DFT results

formula  symmetry  system  functional  result  observed
tetragonal Nd2ZnVO6  P4/mmm  -  PBEsol  a 3.819 Å; cell parameter along the c axis 7.803 Å; ρ 7.306 g/cm3; average nearest-neighbour interatomic distance 2.027 Å  -
rhombohedral Mg2CdZn5O8  R3m  -  PBE  a 3.297 Å; cell parameter along the c axis 65.31 Å; ρ 4.990 g/cm3; average nearest-neighbour interatomic distance 2.002 Å; distance from magnesium to the closest atom in its first coordination shell 1.987 Å; distance from magnesium to the furthest atom in its first coordination sphere 2.014 Å  -
cubic FeCoNi2  F-43m  -  PBE  a 5.637 Å; ρ 8.608 g/cm3; average nearest-neighbour interatomic distance 2.441 Å; distance from cobalt to the closest atom in its first coordination shell 2.441 Å; distance from cobalt to the furthest atom in its first coordination sphere 2.441 Å  -
orthorhombic YLu2Fe3O9  Cmc2_1  -  PBE+U  a 10.46 Å; cell parameter along the b axis 6.039 Å; cell parameter along the c axis 11.78 Å  -
PbCd6S7  R3m  -  PBE  a 4.218 Å; cell parameter along the c axis 74.53 Å; ρ 4.797 g/cm3; average nearest-neighbour interatomic distance 2.588 Å  -
rhombohedral Ga3Al2N2As3  R3m  ε_[0001] = -1.5%, uniaxial  PBE  a 3.723 Å; cell parameter along the c axis 45.53 Å; ρ 4.702 g/cm3; average nearest-neighbour interatomic distance 2.187 Å; distance from aluminum to the closest atom in its first coordination shell 2.194 Å; distance from aluminum to the furthest atom in its first coordination sphere 2.431 Å  -
rhombohedral ScGaAl2O6  R3  (0001) in-plane biaxial strain of +1.5%  PBE  a 5.076 Å; cell parameter along the c axis 13.54 Å; ρ 4.362 g/cm3; average nearest-neighbour interatomic distance 1.935 Å; distance from gallium to the closest atom in its first coordination shell 1.960 Å; distance from gallium to the furthest atom in its first coordination sphere 2.181 Å  -
monoclinic In4BrClI2  Cm  pressurized to 0.5 GPa  PBEsol  a 15.18 Å; cell parameter along the b axis 4.507 Å; cell parameter along the c axis 9.088 Å; ρ 5.485 g/cm3; average nearest-neighbour interatomic distance 3.052 Å; distance from indium to the closest atom in its first coordination shell 2.914 Å  -
orthorhombic Fe3NiB4  Pmn2_1  (100) in-plane biaxial strain of +1.5%  PBEsol  a 2.902 Å; cell parameter along the b axis 10.77 Å; cell parameter along the c axis 4.008 Å; ρ 7.144 g/cm3; average nearest-neighbour interatomic distance 1.944 Å; distance from boron to the closest atom in its first coordination shell 1.777 Å  -
monoclinic Ti2FeSeS2  C2  -  PBEsol  a 7.231 Å; cell parameter along the b axis 5.641 Å; cell parameter along the c axis 4.540 Å; ρ 5.515 g/cm3; average nearest-neighbour interatomic distance 2.418 Å; lattice angle β of the conventional cell 106.6 deg  -
TeSe5  C2  +0.5% biaxial strain in the (010) plane  PBEsol  a 12.70 Å; cell parameter along the b axis 4.049 Å; cell parameter along the c axis 7.147 Å; ρ 5.671 g/cm3; average nearest-neighbour interatomic distance 2.488 Å; distance from selenium to the closest atom in its first coordination shell 2.439 Å  -
tetragonal ordered Hf0.75Zr0.25O2  P-4m2  pressurized to 12 GPa  PBE  a 3.545 Å; cell parameter along the c axis 10.18 Å; ρ 9.794 g/cm3; average nearest-neighbour interatomic distance 2.066 Å  -
trigonal HfTa2C3  P-3m1  ε_[1-100] = -1%, uniaxial  PBEsol  a 3.155 Å; cell parameter along the c axis 7.799 Å; ρ 14.15 g/cm3; average nearest-neighbour interatomic distance 2.227 Å; distance from hafnium to the closest atom in its first coordination shell 2.271 Å; distance from hafnium to the furthest atom in its first coordination sphere 2.280 Å  -
cubic ordered Si0.875Ge0.125  P-43m  -  PBE  a 5.508 Å; ρ 2.675 g/cm3; average nearest-neighbour interatomic distance 2.380 Å  -
monoclinic SnGe3S2Se2  Pm  (001) in-plane biaxial strain of +0.8%  rev-vdW-DF2  a 4.485 Å; cell parameter along the b axis 3.879 Å; cell parameter along the c axis 10.87 Å; ρ 4.907 g/cm3; average nearest-neighbour interatomic distance 2.535 Å; distance from tin to the closest atom in its first coordination shell 2.657 Å  -
orthorhombic TiCu  Amm2  ε_[100] = -2%, uniaxial  r²SCAN  a 4.335 Å; cell parameter along the b axis 2.773 Å; cell parameter along the c axis 14.20 Å; ρ 6.503 g/cm3; average nearest-neighbour interatomic distance 2.610 Å; distance from copper to the closest atom in its first coordination shell 2.521 Å  unstrained TiCu (amorphous): density = 6.25 g/cm³
BaMoS3  P63/mmc  -0.8% biaxial strain in the (11-20) plane  PBEsol  a 6.610 Å; cell parameter along the c axis 5.710 Å; ρ 5.029 g/cm3; average nearest-neighbour interatomic distance 2.596 Å; distance from sulfur to the closest atom in its first coordination shell 2.417 Å; distance from sulfur to the furthest atom in its first coordination sphere 2.422 Å  -
CoNiSi4  C2/m  -4.5% biaxial strain in the (010) plane  PBE  a 12.05 Å; cell parameter along the b axis 3.937 Å; cell parameter along the c axis 6.299 Å; ρ 5.192 g/cm3; average nearest-neighbour interatomic distance 2.243 Å; distance from silicon to the closest atom in its first coordination shell 2.225 Å  -
rhombohedral Co3NiSi4  R3  -  PBEsol  a 6.215 Å; cell parameter along the c axis 7.649 Å; ρ 6.771 g/cm3; average nearest-neighbour interatomic distance 2.306 Å; distance from cobalt to the closest atom in its first coordination shell 2.297 Å; distance from cobalt to the furthest atom in its first coordination sphere 2.735 Å  -
orthorhombic In3NAs2  Imm2  -  r²SCAN  a 4.042 Å; cell parameter along the b axis 12.26 Å; cell parameter along the c axis 5.678 Å; ρ 5.998 g/cm3; average nearest-neighbour interatomic distance 2.338 Å  -
tetragonal CuBiOTe  P4/nmm  (001) in-plane biaxial strain of +1%  r²SCAN  a 4.071 Å; cell parameter along the c axis 9.536 Å; ρ 8.747 g/cm3; average nearest-neighbour interatomic distance 2.506 Å; distance from bismuth to the closest atom in its first coordination shell 2.362 Å; distance from bismuth to the furthest atom in its first coordination sphere 2.362 Å  unstrained CuBiOTe (P4/nmm): a = 4.035, c = 9.516 Å (polycrystal, X-ray diffraction)
trigonal Ta4WN4Cl4  P3m1  pressurized to 6 GPa  rev-vdW-DF2  a 3.096 Å; cell parameter along the c axis 23.95 Å; ρ 9.234 g/cm3; average nearest-neighbour interatomic distance 2.202 Å; distance from tantalum to the closest atom in its first coordination shell 1.957 Å; distance from tantalum to the furthest atom in its first coordination sphere 2.029 Å  -
ScInN2  P3m1  -1% biaxial strain in the (0001) plane  PBEsol  a 3.501 Å; cell parameter along the c axis 5.530 Å; ρ 5.313 g/cm3; average nearest-neighbour interatomic distance 2.105 Å; distance from nitrogen to the closest atom in its first coordination shell 2.092 Å; distance from nitrogen to the furthest atom in its first coordination sphere 2.174 Å  -
tetragonal Sr2TiPbO6  P4/mmm  -  PBE  a 4.129 Å; cell parameter along the c axis 8.207 Å; ρ 6.247 g/cm3; average nearest-neighbour interatomic distance 2.165 Å; distance from lead to the closest atom in its first coordination shell 2.064 Å; distance from lead to the furthest atom in its first coordination sphere 2.198 Å  -